Crystal; Symmetry; Case; Theory; Remark; Result; experimental value
Mn2SbPb; P-6m2, no. 187; +2% biaxial strain in the (0001) plane; GGA-PBEsol; -; magnetic moment per atom 1.61 μB/atom; -
wittichenite Cu3BiS3; -; -1.2% biaxial strain in the (100) plane; PET-OMAD-S+D3(BJ) (machine-learned potential); -; "ΔE vs. the undeformed cell 1.424 meV atom⁻¹; ⟨σ∥⟩ (tension positive) -1.128 GPa"; -
YBa2Cu3O7; Pmmm, no. 47; +1% uniaxial strain along [100]; r²SCAN; -; "distance from Y to its farthest first-shell neighbor 2.400 Å; average Poisson strain -0.348 %"; -
Fe2MnPd3Ni2; Amm2, no. 38; -; PET-OMat-S (machine-learned potential); not the ground state; "Hill shear modulus 61.34 GPa; isotropic Young's modulus in the Voigt–Reuss–Hill (VRH) scheme 162.8 GPa; polycrystalline Poisson's ratio ν (Hill average) 0.327; isotropic aggregate VP 5.050 km/s; polycrystalline transverse sound velocity 2.561 km/s; Debye temperature from elastic constants 359.9 K"; -
cubic perovskite LaAlO3; -; +2.4% biaxial strain in the (001) plane; CHGNet 0.3.0 (machine-learned potential); -; cell volume per atom 11.4 Å³/atom; unstrained LaAlO3 (Pm-3m): volume = 11.08 Å³/atom (diffraction)
BiAs; R3m, no. 160; -; BLYP; "doubtful: it relaxed to a cell whose proportions differ from the given one's by over 8%; without LO-TO splitting"; top zone-centre optical mode 174 1/cm; -
ordered Sn0.4Ge0.6S0.4Te0.6; Cm, no. 8; -2.4% uniaxial strain along [010], other dimensions held; r²SCAN; -; "ΔE vs. the undeformed cell 4.700 meV atom⁻¹; uniaxial stress (+ tensile, − compressive) -2.244 GPa"; -
Au3Ag4In5; Cm, no. 8; -; r²SCAN; -; "cell parameter a 9.569 Å; b 5.711 Å; c 9.525 Å; calculated density 10.85 g/cm³; mean nearest-neighbour distance 2.802 Å; lattice angle β of the conventional cell 110.2 degrees"; -
ordered Si0.5Ge0.5; I-4m2, no. 119; -; GFN1-xTB (tight binding); -; calculated Eg (direct) 0.221 eV; -
ZrTiO4; Cmmm; +1.6% biaxial strain in the (100) plane; GGA-PBE; -; calculated band gap 2.13 eV; unstrained ZrTiO4 (alloy, Pbcn): band gap = 3.65 eV (diffuse reflectance at room temperature)
ordered Ga0.75Al0.25As; P3m1, no. 156; +2.4% uniaxial strain along [0001]; DFT-LDA; -; calculated band gap 0.49 eV; Ga0.75Al0.25As (alloy, F-43m): band gap = 1.81 eV (film, 300 K, direct, reflectivity)
Bi3Sb5; R3m; +1.5% biaxial strain in the (0001) plane; PBE0; doubtful: the step to a band edge, which was taken from another method's bands, may not hold here; calculated Eg (direct) 1.015 eV; -
NbWSi; P-62m, no. 189; -; WC; -; formation enthalpy -0.47 eV per atom; -
ordered HfS0.5Se1.5; P3m1, no. 156; -1% biaxial strain in the (0001) plane; optB88-vdW; -; cell volume per atom 24.4 Å³/atom; -
In6Se5S; Cm; -; PBE+D3(BJ); -; "cell parameter a 16.70 Å; b 4.013 Å; c 12.42 Å; calculated density 5.362 g/cm³; mean nearest-neighbour distance 2.629 Å; lattice angle β of the conventional cell 123.8 degrees"; -
wurtzite AlN; P63mc, no. 186; +1% biaxial strain in the (10-10) plane, other dimensions held; GW (G0W0 from PBE); -; calculated Eg (direct) 5.443 eV; unstrained AlN (hexagonal, P63mc): band gap = 6.0 eV
Al2B3N4P; Imm2, no. 44; +1.12% shear strain between [001] and [100]; GGA-PBE; without LO-TO splitting; top zone-centre optical mode 995 1/cm; -
CoNi2Cu; P2/m; -2.4% biaxial strain in the (010) plane; GGA-PBEsol; -; cell volume per atom 10.3 Å³/atom; -
YBi2O4Cl; P4/mmm, no. 123; +2.25% uniaxial strain along [001], other dimensions held; GGA-PBE; -; static dielectric constant κ 34.1; -
Cd4Zn2S3Se3; P3m1, no. 156; -; DFT-LDA; -; hole effective mass mh* harmonically averaged over directions 0.189 m_e; -
CuZnO2; P3m1, no. 156; -; PBE+D3(BJ); -; cell volume per atom 11.8 Å³/atom; -
ordered PbS0.5Se0.5; R-3m, no. 166; +0.5% biaxial strain in the (0001) plane; GGA-PBE; -; lowest zone-centre optic mode frequency (negative when imaginary) 49.31 1/cm; -
HfSiC2; P63mc; -; WC; -; hole effective mass mh* harmonically averaged over directions 0.361 m_e; -
gamma-TiAl; -; -; PET-OMat-S (machine-learned potential); -; incompressibility 111 GPa; TiAl (γ, P4/mmm): bulk modulus = 110 GPa (298 K)
NaCdSb; Pnma, no. 62; -1.2% biaxial strain in the (100) plane; r2SCAN+D3(BJ); -; calculated band gap 0.52 eV; -
In2AlP2As; P3m1; at 1 GPa; DFT-LDA; -; calculated Eg (direct) 0.668 eV; -
Cs2AgInCl6 double perovskite; Fm-3m, no. 225; at 1 GPa; GGA-PBE; -; "cell parameter a 10.53 Å; calculated density 3.993 g/cm³; mean nearest-neighbour distance 2.802 Å; smallest first-neighbour distance of chlorine 2.552 Å; distance from Cl to its farthest first-shell neighbor 2.711 Å; volumetric strain -3.539 %"; Cs2AgInCl6 (cubic double perovskite (elpasolite), Fm-3m) at ambient pressure: a = 10.481 Å (powder XRD)
HfTiNb2Si8; Imm2; -; GGA-PBEsol; -; calculated band gap 0.00 eV; -
Pb2NbTiO6; P4/mmm, no. 123; -; SevenNet-0 (machine-learned potential); -; lowest zone-centre optic mode frequency (negative when imaginary) -60.58 1/cm; -
NaAgCl2; P-3m1; -; GGA-PBE; doubtful; hole effective mass mh* harmonically averaged over directions 1.542 m_e; -
WCoGe; P-62m, no. 189; spins ferromagnetic; LDA (VWN); -; magnetic moment per atom 0.19 μB/atom; -
CuAu-ordered CuInS2; -; +2% uniaxial strain along [100]; LDA+U; -; calculated Eg (direct) 0.248 eV; unstrained CuInS2 (chalcopyrite, I-42d): band gap = 1.53 eV